DFT results

CdSrAsCl (Pmm2) by PBE+D3(BJ) => formation enthalpy -1.1 eV atom⁻¹
Ga<sub>2</sub>YLaO<sub>6</sub> (R32) by r2SCAN (remark: doubtful: it includes the strain energy of another functional's geometry) => formation enthalpy -2.9 eV atom⁻¹
WTiO<sub>5</sub> (Pmc2<sub>1</sub>) by PBEsol => formation enthalpy -2.4 eV atom⁻¹
iron platinum (Pm-3m) by PET-OMat-S (machine-learned potential) (remark: not the ground state) => formation enthalpy -0.1 eV atom⁻¹ [measured: FePt (P4/mmm): formation enthalpy -45.9 kJ/mol, or -0.238 eV per atom (give or take 0.02)]
NiTmP (P6<sub>3</sub>/mmc) by PBE => formation enthalpy -1.2 eV atom⁻¹
ZnCd<sub>5</sub>O<sub>6</sub> (Cm) by PBEsol => formation enthalpy -1.1 eV atom⁻¹
SnTiBa<sub>2</sub>O<sub>6</sub> (Fm-3m) by PBE => formation enthalpy -2.6 eV atom⁻¹
Zn<sub>3</sub>S<sub>2</sub>Se (P3m1) by LDA => formation enthalpy -0.8 eV atom⁻¹
Bi<sub>2</sub>Sr<sub>2</sub>Te<sub>5</sub> (P-3m1) by rVV10 => formation enthalpy -0.6 eV atom⁻¹
FeCoBi<sub>2</sub>O<sub>6</sub> (R3) by vdW-DF-cx (remark: doubtful: it includes the strain energy of another functional's geometry) => formation enthalpy -1.3 eV atom⁻¹
Pb<sub>2</sub>SiGe<sub>3</sub> (Cm) by PBEsol => formation enthalpy 0.2 eV atom⁻¹
TiZrMn<sub>2</sub>O<sub>6</sub> (R3) by PBE (remark: not the ground state) => formation enthalpy -2.5 eV atom⁻¹
Fe<sub>4</sub>ZrCa (F-43m) by PBEsol => formation enthalpy 0.0 eV atom⁻¹
SnAg<sub>2</sub>Au (Amm2) by PBEsol (remark: doubtful: it includes the strain energy of another functional's geometry) => formation enthalpy -0.1 eV atom⁻¹
LiIrAl2 (Fm-3m) by SCAN => formation enthalpy -0.9 eV atom⁻¹
CsSnClI2 (Pmmm) by PBE => formation enthalpy -1.2 eV atom⁻¹
In3PAs2 (Cmc21) by r2SCAN => formation enthalpy -0.4 eV atom⁻¹
Ag<sub>2</sub>Cl<sub>3</sub> (R-3c) by PBE => formation enthalpy -0.4 eV atom⁻¹
In2NAs (Pm) by LDA (remark: doubtful: it includes the strain energy of another functional's geometry) => formation enthalpy 0.0 eV atom⁻¹
titanium(II) selenide (P6<sub>3</sub>/mmc) by PET-OMAD-S (machine-learned potential) => formation enthalpy -1.2 eV atom⁻¹ [measured: TiSe (phase not stated): formation enthalpy -1.15 eV/atom (298.15 K, provisional value, uncertainty 42 kJ/mol, phase homogeneity range uncertain, calorimetry)]
Pb<sub>2</sub>SSe (R-3m) by PBE (remark: doubtful: it includes the strain energy of another functional's geometry) => formation enthalpy -0.5 eV atom⁻¹
Rb4SeS4 (P-43m) by PBE => formation enthalpy -0.7 eV atom⁻¹
W<sub>2</sub>Zr<sub>3</sub>Si<sub>3</sub> (P6<sub>3</sub>/mcm) by MACE-MPA-0 (machine-learned potential) => formation enthalpy -0.6 eV atom⁻¹
BaSrO2 (Imma), P-1 order by PBEsol => formation enthalpy -2.6 eV atom⁻¹